First-principles data

Compound  Space group  System  Method  Result  experimental value
Li6Pt7Al16  R-3m  -  r2SCAN, from the optical spectrum  Drude plasma energy ħω_p 4.37 eV  -
AlVO4  Cc, No. 9  -  r2SCAN meta-GGA  mean atomic volume 20.4 Å³/atom  -
Ba2CdP2  Ibam, No. 72  temperature: 300  Boltzmann equation in PET-MAD, on a structure that the potential relaxed and DFT didn't  off-diagonal share of the lattice thermal conductivity at 300 K in an MLIP-based BTE calculation 12 %; relative contribution of four-phonon processes to the scattering of heat-carrying modes at 300 K, from the Boltzmann transport equation with a machine-learned potential 11 %; phonon mean free path at which the normalized cumulative κL reaches 0.5 (BTE with an MLFF, T = 300 K) 12.3 nm  -
Hf2Ni2AlSb  R3m  -  r2SCAN meta-GGA  mean atomic volume 17.9 Å³/atom  -
K3RhH4F10  P-1, No. 2  -  r2SCAN+rVV10  formation energy from the elements -2.24 eV per atom  -
VO(PO4)  P4/n  -  r2SCAN+rVV10  mean atomic volume 10.9 Å³/atom  VO(PO4) (Pnma): volume 11.87 Å³/atom (diffraction)
K3NbO2Br4  Amm2, No. 38  -  r2SCAN+rVV10  mean atomic volume 25.7 Å³/atom  -
Mg7Mo5Rh8  P4/mmm, No. 123  -  r2SCAN meta-GGA  calculated band gap Eg 0.00 eV  -
AlSbI  P-3m1  -  HSE06 hybrid DFT  calculated band gap Eg 1.51 eV  -
HgZn3Se4  I-42m  -  r2SCAN meta-GGA  density 6.10 g/cm3; ΔE vs. competing phases 10 meV per atom; cohesive energy 2.57 eV per atom  -
Sn2Sb3Te2  R-3m, No. 166  -  r2SCAN meta-GGA  mean absorption cross section per unit volume of a small sphere in water at wavelengths from 700 to 1350 nm 2.6 μm² per μm³; mean absorption cross section per unit volume of a small sphere in water at wavelengths from 400 to 700 nm 9.4 μm² per μm³  -
Ag3TaTe4  P-43m  -  HSE06 hybrid DFT  calculated minimum direct energy gap 2.28 eV  -
LiCo3O4  Cmmm, No. 65  -  r2SCAN+U  total magnetic moment per atom 0.50 Bohr magnetons per atom  -
K2SrSb2O7  C2/c, No. 15  -  r2SCAN meta-GGA  formation energy from the elements -1.91 eV per atom  -
NaCa4Ta3S12  P21/c  -  r2SCAN meta-GGA  formation energy from the elements -1.64 eV per atom  -
CsSnIBr2  P4/mbm, No. 127  -  r2SCAN meta-GGA  formation energy from the elements -1.26 eV per atom  -
GeP  P63/mmc  -  r2SCAN+rVV10  total magnetic moment per atom 0.00 Bohr magnetons per atom  -
BiTeI  P3m1, No. 156  -  r2SCAN, of the electrons alone  linear birefringence 0.767; optical refractive index 3.235  -
CuNbOCl4  P4/n, No. 85  -  r2SCAN+rVV10  density 3.71 g/cm3; ΔE vs. competing phases 27 meV per atom; cohesive energy 4.28 eV per atom  -
RbLiPb2Te3  R3m, No. 160  gap: HSE06, wavelength: 589, thickness: 500  r2SCAN+rVV10  calculated Kane energy at the minimum direct band gap 2.00 eV  -
TlGaS2  C2/c, No. 15  -  HSE06 hybrid DFT  mean atomic volume 27.4 Å³/atom  -
BaPdSb  P-6m2, No. 187  -  r2SCAN+rVV10  density 6.82 g/cm3; ΔE vs. competing phases -27 meV per atom; cohesive energy 4.18 eV per atom; D(EF) 0.55 per eV per atom  -
CsRbW2O6F2  P1  -  r2SCAN meta-GGA  density 6.20 g/cm3; cohesive energy 5.61 eV per atom  -
K2Ga2As2O7  P-3m1  -  r2SCAN+rVV10  density 3.62 g/cm3; ΔE vs. competing phases 2 meV per atom; cohesive energy 4.49 eV per atom  -
GaBr3  P63/mmc, No. 194  -  r2SCAN+D4, averaged at 300 K  average hole effective mass 1.10 m_0  -
InSiTe3  P-31m, No. 162  -  HSE06 hybrid DFT  calculated band gap Eg 0.95 eV  -
Zr3Sn  Pm-3m, No. 221  -  phonons alone in r2SCAN, at 300 K  300 K mean free path of conduction electrons 2.6 nm  -
Rb2C2O4  Pbam  -  HSE06, of the electrons alone, at long wavelengths  linear birefringence 0.152; optical refractive index 1.513  -
LiSr2Pd2  Immm, No. 71  -  r2SCAN meta-GGA  r2SCAN resistivity of a square wire of width 8 nm at 300 K 17.0 μΩ-cm  -
OsRh  P-6m2, No. 187  -  r2SCAN meta-GGA  TDDFT absorption depth at 30.4 nm 16.1 nm; TDDFT absorption depth at 58.4 nm 3.5 nm; reflectivity at 30.4 nm (TDDFT) 1.76 %; reflectivity at 58.4 nm (TDDFT) 33.0 %  -
Sr2BiTaO6  P21/c, No. 14  -  HSE06 hybrid DFT  mean atomic volume 14.6 Å³/atom  -
SrRhPb3  I4mm, No. 107  -  r2SCAN meta-GGA  density 9.47 g/cm3; ΔE vs. competing phases 30 meV per atom; cohesive energy 3.54 eV per atom; D(EF) 0.38 per eV per atom  -